Calculated properties

We ran GGA-PBEsol on Au1 Ba1 P1 Sr1 (F4̄3m) and found that its energy of formation is -0.9 eV/atom.

We ran LC-ωPBE on Al2 Se4 Zn1 (I4̄2m) and found that its calculated smallest direct gap is 7.788 eV. Measurements on Al2 Se4 Zn1 (I-4) find a band gap of 3.52 eV (13 K, optical energy gap).

We ran r²SCAN on AgCd2InSe4 (I-42m) and found that its lattice constant a is 6.148 Å, its lattice constant c is 12.05 Å, its density is 5.566 g/cm³ and its mean distance to the nearest neighbour is 2.625 Å.

When VPd (P4/mmm) is calculated with r²SCAN+SOC, the volume is 14 Å³/atom.

We ran HSE on IrNiSi2 (Pmn21) and found that its density of states within about 0.2 eV of the Fermi level is 0.114 states/eV per atom.

When Sc1 Si6 Y2 (P6/mmm) is calculated with GGA-PBEsol, the elastic constant C11 is 119.2 GPa, the elastic constant C12 is 121.8 GPa, the elastic constant C13 is 57.83 GPa, the elastic constant C33 is 131.4 GPa and the elastic constant C44 is 42.82 GPa.

We ran GGA-PBEsol on Ag2 Ir1 Ti1 (P4/mmm) and found that its density of states within about 0.2 eV of the Fermi level is 0.960 states/eV per atom, its mean Fermi velocity is 2.381 10⁵ m/s, its spin polarisation near the Fermi level is 22.11 %, its shear modulus (Hill average) is 42.07 GPa, its Young's modulus (Hill average) is 117.0 GPa and its elastic constant C11 is 228.8 GPa.

When A15 Nb3Ge (Pm-3n) (-0.75% uniaxial strain along [110]) is calculated with HSE, the calculated band gap is 0.0 eV. When unstrained Nb3Ge (Pm-3n) is measured, the band gap is 0 eV (a metal, no gap).

When Ag2 Mg1 S4 Si1 (I4̄2m) is calculated with HSE, the calculated band gap is 2.6 eV.

When Nb2 Ru2 Ta1 V3 (Fmmm) is calculated with LDA (remark: doubtful: it includes the strain energy of another functional's geometry), the energy of formation is -0.2 eV/atom.

We ran r²SCAN on As2 Cd1 (I4₁22) (remark: without LO-TO splitting) and found that its top optical phonon is 255 cm-1.

We ran PET-OMat-S (machine-learned potential) on Cd1 Li1 Nb1 Pt1 (F4̄3m) and found that its longitudinal speed of sound in a polycrystal is 4.499 km/s, its transverse speed of sound in a polycrystal is 2.312 km/s and its elastic Debye temperature is 303.5 K.

We ran HSE06+BSE on KLiZnO2 (P3m1) and found that its refractive index at 589 nm with excitons is 1.994.

When Al1 B3 Ga1 N5 (R3m) (-0.75% biaxial strain in the (0001) plane) is calculated with LDA, the calculated band gap is 2.3 eV.

When Bi4 S1 Se1 Te4 (P2/m) is calculated with LDA (remark: without LO-TO splitting), the top optical phonon is 181 cm-1.

When Al3 As5 Ga2 (Cm) (-2.4% uniaxial strain along [100]) is calculated with GFN1-xTB (tight binding), the volume is 22 Å³/atom.

We ran HSE on Ag2 Hf1 Li1 Na1 S4 (P4̄2m) (remark: doubtful: it includes the strain energy of another functional's geometry) and found that its energy of mixing from NaAg3HfS4 and NaLi3HfS4 in the P-43m structure is -8.000 meV/atom.

When Al3 Cu1 Ni1 Pt1 (P3m1) is calculated with EAM (force field), the lowest optical phonon at the zone centre (negative if imaginary) is 52.78 cm⁻¹.

When Ga1 Pt2 Sc1 (I4̄m2) is calculated with AM05, the energy of formation is -0.9 eV/atom.

We ran vdW-DF on In4 P1 Sb3 (P3m1) and found that its volume is 36 Å³/atom.

We ran r²SCAN on Cu1 Ga1 S1 Se1 (Cc) and found that its calculated band gap is 0.9 eV. When Cu1 Ga1 S1 Se1 (I-42d) is measured, the band gap is 2.08 eV (experimental value quoted from Samanta).

When In1 Te1 Zr1 (P4/nmm) is calculated with r²SCAN, the density is 6.112 g/cm³, the mean distance to the nearest neighbour is 3.089 Å, the lattice constant a is 4.370 Å, the lattice constant c is 9.492 Å and the mean distance from the In site to its 5 nearest neighbours is 3.378 Å.

When Al1 Co1 Ir1 Ti1 (F4̄3m) is calculated with LDA, the density of states within about 0.2 eV of the Fermi level is 0.684 states/eV per atom, the mean Fermi velocity is 2.726 10⁵ m/s and the spin polarisation near the Fermi level is 1.33 %.

We ran r²SCAN+D3(BJ) on Ga4 S1 Se3 (P6₃mc) and found that its energy of formation is -0.7 eV/atom.

When Cs1 O3 P1 (Immm) is calculated with HSE, the volume is 23 Å³/atom.

When Ag2 S4 Ti1 Zn1 (I4̄) is calculated with SevenNet-0 (machine-learned potential) (remark: without LO-TO splitting), the top optical phonon is 375 cm-1.

We ran vdW-DF-cx on Be1 Hg3 S2 Se2 (Fmm2) (-1% biaxial strain in the (001) plane) and found that its energy relative to the unstrained cell is 0.880 meV/atom and its mean in-plane stress, positive in tension is -0.558 GPa.

When orthorhombic WO₃ (Pbcn) (+1% uniaxial strain along [100], other dimensions held) is calculated with HSE, the lowest optical phonon at the zone centre (negative if imaginary) is 52.83 cm⁻¹.

We ran Stillinger-Weber (force field) on Cd4SSe2Te (P-4m2) (at 2 GPa) and found that its volume is 27 Å³/atom.

When Pb4 S3 Se2 Zn1 (R3m) is calculated with MACE-MPA-0 (machine-learned potential), the energy of formation is -0.5 eV/atom.

We ran r²SCAN on Cr3 In2 Mn1 (P4mm) (remark: doubtful) and found that its density of states within about 0.2 eV of the Fermi level is 0.585 states/eV per atom, its spin polarisation near the Fermi level is -10.44 % and its largest spin moment on one atom is 3.852 μB.

When Al3BN2P2 (Cm) is calculated with optB88-vdW (remark: doubtful: it includes the strain energy of another functional's geometry), the energy of formation is -0.8 eV/atom.